Calculated properties

1. vacancy-ordered double perovskite cesium tin(IV) iodide, biaxially strained by +1.5% in the (001) plane: DFT-r2SCAN (remark: without LO-TO splitting) top zone-centre optical mode 161 1/cm
2. tricalcium tungstate (No. 148): GLLB-SC computed band-gap energy 5.7 eV; vs observed: Ca3WO6 (P21/c): band gap = 3.6 eV (powder, diffuse reflectance)
3. CdSn3Cu2O6 (No. 99), biaxially strained by -1.5% in the (001) plane: PBE+D3(BJ) (remark: doubtful) maximum local spin moment 0.129 μ_B
4. Na2NiO2 (No. 71), uniaxially strained by +3% along [100], zero transverse strain: PET-MAD-S 1.6 (machine-learned potential) (remark: without LO-TO splitting) top zone-centre optical mode 608 1/cm
5. TaWC (No. 156): DFT-r2SCAN volume 13 Å^3/atom
6. ScGe2SbTe5 (P3m1), -0.8% uniaxial strain along [1-100]: rev-vdW-DF2 strain energy per atom 0.388 meV per atom, uniaxial tensile stress (negative in compression) -0.510 GPa
7. Hg3S2Se (No. 156): DFT-r2SCAN volumetric mass density 7.585 g cm⁻³, mean nearest-neighbour (NN) spacing 2.581 angstrom, a 4.249 angstrom, c-axis length 10.43 angstrom, average of the 4 shortest interatomic distances from the Hg site 2.605 angstrom
8. HfZr2S3Se3 (No. 156): GW (G₀W₀@PBE) computed band-gap energy 1.3 eV
9. YFe2 (No. 194): SevenNet-l3i5 (machine-learned potential) volume 16 Å^3/atom
10. ordered Sc0.5In0.5N (No. 166), biaxially strained by -2% in the (10-10) plane: DFT-PBEsol computed band-gap energy 1.8 eV
11. ZrCuHg2 (No. 216), biaxially strained by +2% in the (001) plane: DFT-PBEsol computed band-gap energy 0.0 eV
12. ordered In0.5Al0.5N (No. 156), biaxially strained by +2% in the (10-10) plane: DFT-PBEsol c-axis length 5.558 angstrom, volumetric mass density 5.331 g cm⁻³, mean nearest-neighbour (NN) spacing 1.967 angstrom, min. N–1NN distance 1.888 angstrom, distance from nitrogen to the furthest atom in its first coordination sphere 2.208 angstrom, out-of-plane strain normal to (10-10) -1.498 %